DFT results

* Ni3Ti-type TiPd3: optPBE-vdW density of states within about 0.4 eV of the Fermi energy 0.561 states/eV per atom
* RhPt2Ga2 (P-3m1), (11-20) surface, 8.2 Å film: r²SCAN surface formation energy 1.62 J m-2
* monoclinic barium orthothiosilicate (Ba2SiS4) (#11), neutral S-on-Si antisite (S_Si), 28-atom host supercell: r²SCAN mean outward displacement of first-shell atoms from the defect site 0.126 angstrom, maximum change in position of a host atom 0.548 angstrom
* Y6CSe3S2 (C2/m), (010) surface, 11.6 Å film: SCAN+rVV10 (remark: doubtful: it includes the strain energy of another functional's geometry) surface formation energy 1.14 J m-2
* ZrRhPdAl (I-4m2), (100) surface, 8.3 Å film: r²SCAN surface formation energy 1.80 J m-2
* tetragonal BaMgRu2O8 (#82): LAK highest spin moment of any atom 1.045 μB
* monoclinic tungsten diarsenide (WAs2) (#12), Hf-for-W substitution (Hf_W), site fraction 1/12: HSE energy of substitution -1.93 eV
* monoclinic ordered SnS1.6Se0.4 (#12), ultrathin sheet, 2L: HSE12+SOC electron affinity (EA) 4.92 eV
* hexagonal NaZnP (#194), Ga-for-Zn substitution (Ga_Zn), site fraction 1/8: r2SCAN+D4 energy of substitution 1.22 eV
* tetragonal Ni8CrIn7 (#139), pair in the close arrangement: r²SCAN density of states within about 0.4 eV of the Fermi energy 0.532 states/eV per atom, spin polarization near EF -1.87 %, cell spin magnetic moment 8.861 μB, highest spin moment of any atom 3.442 μB
* trigonal YPd2ZnGa2 (#164), (11-20) face, 8.5 Å thick film: optPBE-vdW calculated electronic band gap 0.00 eV
* La2AgGa2 (C2/m), neutral Ga vacancy (9-fold site), 30-atom cell: GGA-PBEsol density of states within about 0.4 eV of the Fermi energy 0.895 states/eV per atom
* tetragonal ordered Mg0.5Zn0.5La2 (#123), Al-for-Mg substitution (Al_Mg), site fraction 1/4: PET-OMat-S (machine-learned potential) energy of substitution -0.46 eV
* CsKCdSn (Amm2), neutral Sn vacancy (site 1 of 2), 32-atom cell, from the pure elements: HSE (remark: doubtful: it includes the strain energy of another functional's geometry) formation energy E_f 1.32 eV
* tetragonal MgIn12Sn3 (#123), neutral vacant Sn site (Va_Sn) (site 1 of 2), 32-atom host supercell: GGA-PBEsol density of states within about 0.4 eV of the Fermi energy 0.450 states/eV per atom
* Pd4Ag (R-3m), (10-11) surface, 9.5 Å film: r²SCAN mean NN distance 2.715 angstrom, distance between the top and bottom atomic planes of the slab 8.788 angstrom, smallest interatomic separation 2.670 angstrom
* HfAgZn, (11-20)-oriented film, thickness ≈ 9 Å, In substituted for the outermost Ag: GGA-PBEsol E_vac − EF 4.39 eV
* tetragonal Y5BSe4 (#87), neutral vacant Y site (Va_Y) (next to 2 B and 4 Se), 40-atom host supercell: GGA-PBEsol density of states within about 0.4 eV of the Fermi energy 0.311 states/eV per atom
* trigonal Pt4Cu2Al9 (#156), Ga-for-Al substitution (Ga_Al) (site 6 of 9), site fraction 1/27: PET-OMat-S (machine-learned potential) energy of substitution 0.43 eV
* rhombohedral Au5In (#155), Al-for-In substitution (Al_In), site fraction 1/4: GGA-PBEsol (remark: doubtful) density of states within about 0.4 eV of the Fermi energy 0.338 states/eV per atom
* tetragonal ordered GaAs0.6Sb0.4 (#119), (100) face, 8.3 Å thick film: HISS calculated electronic band gap 1.44 eV [observed: GaAs0.6Sb0.4 (alloy, F-43m): band gap 0.95 eV (298 K, E0 transition; flash-evaporated films and bulk samples, optical measurement)]
* Sc2RhGa3 (P63/mmc), Cd substituting for Ga, 1 in 18: vdW-DF2 (remark: doubtful: it includes the strain energy of another functional's geometry) energy of substitution 0.54 eV
* tetragonal Ba2Y2Ge2O (#139): GGA-PBEsol (remark: without LO-TO splitting) highest Γ-point phonon frequency 360 cm-1
* triclinic ordered Hg0.2Zn0.5Cd0.3S0.2Te0.8 (#1): GGA-PBEsol hole conductivity effective mass (directional harmonic mean) 0.137 m_0, enthalpy of mixing ΔH_mix from the I-4 end members HgZn4STe4 and HgCd4STe4 2.882 meV per atom
* NpTe (Pm-3m): HSEsol highest spin moment of any atom 4.147 μB
* hexagonal CaIn2Bi2 (#194): GGA-PBEsol (remark: without LO-TO splitting) highest Γ-point phonon frequency 176 cm-1
* tetragonal MnCoCdSi (#99), (110) face, 5.8 Å thick film: MACE-MPA-0 (machine-learned potential) surface formation energy 1.29 J m-2
* orthorhombic NbMo2ReS8 (#25): r2SCAN+D3(BJ) a-axis length 3.233 angstrom, unit-cell edge length b 11.96 angstrom, c 5.558 angstrom
* B1 yttrium(III) phosphide: r²SCAN a-axis length 5.682 angstrom [observed: a = 5.652 Å (diffraction)]
* monoclinic Hf7TaC6N2 (#8): GAM density of states within about 0.4 eV of the Fermi energy 0.215 states/eV per atom
* orthorhombic ordered Sc0.5In0.375Al0.125N (#25), neutral vacant In site (Va_In) (site 2 of 2), 32-atom host supercell: r²SCAN mean outward displacement of first-shell atoms from the defect site 0.143 angstrom, maximum change in position of a host atom 0.167 angstrom
* Pd2Al, (001)-oriented film, around 15 Å in thickness: LDA (VWN) calculated electronic band gap 0.00 eV